First-principles data

[PBEsol] InBi (space group Pmmn), -3% biaxial strain in the (001) plane (remark: doubtful): mean Fermi velocity = 9.319 10⁵ m/s, energy relative to the unstrained cell = 6.621 meV/atom
[PBEsol] MgCdCl4, two-dimensional structure, under an in-plane biaxial strain of +0.75%: electron affinity = 3.6 eV
[PBE+D3] orthorhombic InB5N5P (space group Amm2) (remark: doubtful: so small a gap may close between the k-points): calculated band gap = 0.0 eV
[rigid-ion Morse (force field)] ZrO2 (space group Pca21), +2.4% uniaxial strain along [100], other dimensions held: energy relative to the unstrained cell = 10.11 meV/atom, uniaxial stress, positive in tension = 11.33 GPa
[PBE] rhombohedral Li16Nb2N8O (space group R-3), +1.5% equibiaxial strain in (11-20): calculated band gap = 3.4 eV
[PET-OMat-S (machine-learned potential)] Pd4SiGe3 (space group R3) (remark: without LO-TO splitting): top optical phonon = 284 cm⁻¹
[MACE-MPA-0+D3(BJ) (machine-learned potential)] Hf3TiSe8 (space group P-4m2): energy of formation = -1.0 eV per atom
[MACE-MPA-0 (machine-learned potential)] cubic LiAlIr4O8 (space group F-43m): elastic constant C11 = 180.6 GPa, elastic constant C12 = 116.2 GPa, elastic constant C44 = -14.96 GPa
[GFN1-xTB (tight binding)] rhombohedral Ga5N4As (space group R3m): lowest optical phonon at the zone centre (negative if imaginary) = 35.62 cm⁻¹
[LDA] hexagonal zirconium(III) nitride (ZrN) (space group P63/mmc), +3% equibiaxial strain in (0001), other strain components zero (remark: without LO-TO splitting): top optical phonon = 629 cm⁻¹
[r2SCAN] orthorhombic HfZr3O8 (space group Pmm2), +1.5% equibiaxial strain in (010): volume = 11 Å³ per atom
[PBE] hexagonal KSrCO3F (space group P-6m2), same cell size and shape as KCaCO3F (remark: doubtful): hole mass (harmonic mean over directions) = 1.793 m_e
[PBE] PdCuSn8 (space group C222), +2.4% uniaxial strain along [100]: density of states within about 0.2 eV of the Fermi level = 0.425 states/eV per atom, uniaxial stress, positive in tension = 0.989 GPa
[PBE] Cu (space group Fm-3m): density of states within about 0.2 eV of the Fermi level = 0.293 states/eV per atom, mean Fermi velocity = 11.25 10⁵ m/s, shear modulus (Hill average) = 59.07 GPa, Young's modulus (Hill average) = 156.9 GPa, elastic constant C11 = 193.4 GPa, elastic constant C12 = 131.0 GPa [measured: shear modulus 46 GPa (99.90% pure), Young's modulus 117 GPa (hard temper), C11 169 GPa (fcc), C12 121 GPa (fcc, single crystal, 298 K)]
[PBEsol] CaMnO3 (space group Pm-3m), at 2.5 GPa: shear modulus (Hill average) = 110.9 GPa, Young's modulus (Hill average) = 282.9 GPa, largest spin moment on one atom = 2.431 μB, Poisson's ratio (Hill average) = 0.275, longitudinal speed of sound in a polycrystal = 8.707 km/s, transverse speed of sound in a polycrystal = 4.850 km/s [measured: CaMnO3 (perovskite, Pnma) at ambient pressure: ordered moment 2.7 μB (for Mn, 97% of Mn as Mn4+)]
[PBEsol] tetragonal Sr2TiSnO6 (space group P4/mmm) (remark: doubtful): hole mass (harmonic mean over directions) = 1.068 m_e
[PET-OMat-S (machine-learned potential)] rhombohedral germanium carbide (GeC) (space group R-3m): lowest optical phonon at the zone centre (negative if imaginary) = 127.7 cm⁻¹
[PET-OMAD-S (machine-learned potential)] InGaPSb (space group R3m), -0.5% biaxial strain in the (0001) plane (remark: without LO-TO splitting): top optical phonon = 331 cm⁻¹
[PBEsol] tetragonal MnFePd3Ni3 (space group P-4m2): volume = 13 Å³ per atom
[PBEsol] trigonal Ga2PAs (space group P3m1): energy of formation = -0.3 eV per atom
[r2SCAN] rhombohedral Pb3Si (space group R3m): energy of formation = 0.4 eV per atom
[r2SCAN] tetragonal W2GeSi3 (space group I41md), uniaxial strain ∥ [001]: +2%: lattice constant a = 4.571 Å, lattice constant c = 16.10 Å, density = 10.36 g/cm³, mean distance to the nearest neighbour = 2.621 Å, shortest distance from Si to its first shell of neighbours = 2.610 Å, longest distance from Si to its first shell of neighbours = 2.742 Å
[SevenNet-0 (machine-learned potential)] ZnHgSeTe (space group R3m) (remark: without LO-TO splitting): top optical phonon = 168 cm⁻¹
[LAK] zinc-blende AlP (space group F-43m), -1.5% uniaxial strain along [001]: calculated smallest direct gap = 4.333 eV [measured: unstrained AlP (F-43m): smallest direct gap 3.6 eV (298 K, at zone centre)]
[PBE] CdHfNSb (space group P3m1) (remark: doubtful; without LO-TO splitting): top optical phonon = 712 cm⁻¹
[r2SCAN] omega-phase titanium: density of states within about 0.2 eV of the Fermi level = 0.801 states/eV per atom, mean Fermi velocity = 2.162 10⁵ m/s, shear modulus (Hill average) = 71.36 GPa, Young's modulus (Hill average) = 178.9 GPa, elastic constant C11 = 213.9 GPa, elastic constant C12 = 85.30 GPa [measured: shear modulus 60 GPa (polycrystal, resonant ultrasound), Young's modulus 152 GPa (polycrystal, resonant ultrasound), C11 178.9 GPa (300 K, measured polycrystal stiffness), C12 90.2 GPa (300 K, measured polycrystal stiffness)]
[r2SCAN] rhombohedral Ge3Si2 (space group R-3m), -2.4% equibiaxial strain in (0001): volume = 21 Å³ per atom
[PBEsol] tetragonal W4BO (space group I-4m2): density of states within about 0.2 eV of the Fermi level = 0.435 states/eV per atom
[PET-OMat-S (machine-learned potential)] CuZnNI (space group R3m): lowest optical phonon at the zone centre (negative if imaginary) = -66.95 cm⁻¹
[PBE] stannic selenide (SnSe2), two-dimensional structure, under an in-plane biaxial strain of -1.2%: ionization potential = 5.9 eV
[PBE+U] monoclinic BaScNiF7 (space group C2/c): calculated gap between filled and empty bands at the mesh's k-points, which can be wider than the band gap (0 if under 0.1 eV) = 4.29 eV
[SevenNet-0 (machine-learned potential)] monoclinic InSc3O6 (space group Pm): volume = 13 Å³ per atom